1. aragonite-type SrCO3(001) surface, 8.5 Å film: DFT-PBE (remark: doubtful) electron affinity 1.0 eV
2. Ge2N2O (space group #36): DFT-PBEsol volume 14 Å³/atom; vs lab value: volume = 13.68 Å³/atom (diffraction)